Formula; Symmetry; Theory; Bulk elastic modulus [GPa]; measured
Na₂PbGeTe₄; I-42m, No. 121; PET-MAD-S 1.6 (machine-learned potential); 23; -
β-cristobalite SiO₂; I-42d, No. 122; DFT (r2SCAN); 23; SiO2 (P42/mnm): bulk modulus 300 GPa (polycrystal, ultrasonic velocities and Archimedes density)
Ag₄LaY intermetallic; F-43m, No. 216; DFT (PBEsol); 81; -
titanium nickel antimonide TiNi₅Sb; P4/mmm, No. 123; PET-OMat-S (machine-learned potential); 153; -
Mg2HgZn2O5; R3m; MACE-MPA-0 (machine-learned potential); 105; -
tantalum niobium titanium carbide Ta₃NbTi₂C₆; P3m1, No. 156; PET-OMAD-S (machine-learned potential); 272; -
WMoCoAl intermetallic; F-43m, No. 216; DFT (PBEsol); 238; -
hafnium tungsten nitride Hf₂WN₃; Immm, No. 71; DFT (PBEsol); 310; -
Ti₂Rh intermetallic; I4/mmm, No. 139; PET-OMAD-S (machine-learned potential); 156; -
potassium magnesium cadmium antimonide K₂MgCdSb₂; P-4m2, No. 115; DFT (PBEsol); 25; -
cesium thallium iridium chloride Cs₂TlIrCl₆; Fm-3m, No. 225; DFT (PBEsol); 25; -
hafnium nickel phosphide HfNi₂P₂; I4/mmm, No. 139; HSEsol; 218; -